First-principles data

Task: estimate the HSE06 result for a two-dimensional (2D) nanosheet of molybdenum zirconium tantalum selenide MoZrTaSe6.
Answer: theoretical band gap 0.00 eV

Task: estimate the HSE06 result for a two-dimensional (2D) nanosheet of indium gallium aluminum selenide In2GaAlSe6 (in-plane strain: +3%, biaxial).
Answer: E_vac − E_VBM 6.13 eV

Task: estimate the r²SCAN result for GaAlB2N4 [Amm2] (+2% uniaxial strain along [100], other dimensions held) (remark: doubtful).
Answer: me* 0.58 mₑ

Q: What does PET-OMat-S (machine-learned potential) give for the scandium barium gold oxide ScBa2Au3O7 [#47] (at a pressure of 8 GPa)?
A: The cell volume per atom is 15.0 A^3/atom.

Q: What does LDA give for intermetallic Ni2PdSn [#225]?
A: The formation enthalpy is -0.28 eV atom⁻¹.

Q: What does SCAN give for intermetallic W2Ag [#69] (uniaxial strain ∥ [100]: -0.75%)?
A: The electronic density of states near the Fermi level (within about 0.2 eV) is 0.676 states/eV per atom and the average vF is 5.282 10⁵ m/s.

Task: estimate the PBE result for K2SeO [#187].
Answer: ρ 2.615 g/cm^3, average nearest-neighbor distance ⟨dNN⟩ 2.553 Å, unit cell dimension a 4.874 Å, c lattice constant 10.69 Å and avg. NN distance at the K site (6 neighbors) 3.135 Å

Task: estimate the PBEsol result for the gallium oxide Ga2O3 [#164].
Answer: ρ 5.800 g/cm^3, average nearest-neighbor distance ⟨dNN⟩ 1.947 Å, unit cell dimension a 2.999 Å, c lattice constant 6.890 Å and avg. NN distance at the Ga site (7 neighbors) 2.187 Å
In the lab, Ga2O3 (α, corundum, R-3c) shows a density of 6.4666 g/cm³.

Task: estimate the PBE result for W2CrAlN2 [P4mm] (-1.5% biaxial strain in the (001) plane).
Answer: theoretical band gap 0.00 eV

Task: estimate the HSE06@PBE result for PbSbAsO6 [#163] ((0001) plane strained biaxially by +1.2%).
Answer: theoretical Eg (direct) 3.371 eV

Q: What does PBEsol give for rock-salt CaSe [#225]?
A: The theoretical band gap is 1.88 eV.
Experiment gives CaSe (Fm-3m) a band gap of 3.85 eV (NaCl type, single crystal, 2 K, indirect, X conduction band to Γ valence band).

Q: What does r²SCAN give for the strontium ruthenium lead oxide Sr2RuPbO6 [#87] (remark: doubtful)?
A: The electronic density of states near the Fermi level (within about 0.2 eV) is 0.190 states/eV per atom and the electron spin polarization in an energy window around EF is -2.12 %.

Q: What does PBEsol give for a two-dimensional (2D) nanosheet of magnesium cadmium iodide MgCdI4?
A: The E_vac − E_VBM is 6.28 eV.

Task: estimate the PBEsol result for Sn4SSeTe2 [#10] ((001) plane strained biaxially by -3%).
Answer: theoretical band gap 0.00 eV

Task: estimate the PBE result for Ta3NbRu4 [I4/mmm] (+2.4% uniaxial strain along [001]).
Answer: unit cell dimension a 4.298 Å, c lattice constant 14.01 Å, ρ 13.35 g/cm^3, average nearest-neighbor distance ⟨dNN⟩ 2.736 Å, d_min(Ru–first shell) 2.699 Å and longest center-to-vertex distance in the Ru coordination polyhedron 3.277 Å

Task: estimate the HSE06@PBE result for the lithium gallium oxide LiGaO2 [#33] (uniaxial strain ∥ [010]: -1%).
Answer: theoretical band gap 5.04 eV
Experiment gives unstrained LiGaO2 (orthorhombic, Pna21) a band gap of 5.6 eV.

Task: estimate the LDA result for Ge2Sc2Te5 [P-3m1] (+3% uniaxial strain along [1-100], other dimensions held) (remark: doubtful).
Answer: me* 0.50 mₑ

Task: estimate the HSE06@PBE result for cubic SnBaO3 [#221].
Answer: theoretical Eg (direct) 3.369 eV
Experimentally, it has a smallest direct gap of 3.1 eV (cubic perovskite, single crystal, optical transmission).

Task: estimate the HSE06 result for the zinc indium aluminum oxide Zn4InAlO7 [#194].
Answer: theoretical band gap 2.88 eV

Q: What does PBEsol give for rock-salt LaAs (-3% biaxial strain parallel to (001), zero out-of-plane strain)?
A: The average nearest-neighbor distance ⟨dNN⟩ is 2.965 Å, the d_min(La–first shell) is 2.965 Å and the longest center-to-vertex distance in the La coordination polyhedron is 3.056 Å.

Q: What does PBEsol give for the lead hafnium titanium oxide Pb2HfTiO6 [#44]?
A: The cell volume per atom is 13.1 A^3/atom.

Q: What does HSE06@PBE give for the barium hydride BaH2 [#62]?
A: The theoretical band gap is 3.66 eV.

Q: What does PBE give for the magnesium tin oxide MgSnO2 [#156] (at the lattice parameters of MgZnO2)?
A: The electronic density of states near the Fermi level (within about 0.2 eV) is 0.134 states/eV per atom.

Q: What does PBEsol give for intermetallic Zr3Mo3GaSn [#146] (at a pressure of 12 GPa)?
A: The unit cell dimension a is 7.265 Å, the c lattice constant is 8.797 Å, the ρ is 9.292 g/cm^3, the average nearest-neighbor distance ⟨dNN⟩ is 2.583 Å, the d_min(Sn–first shell) is 2.828 Å and the longest center-to-vertex distance in the Sn coordination polyhedron is 2.929 Å.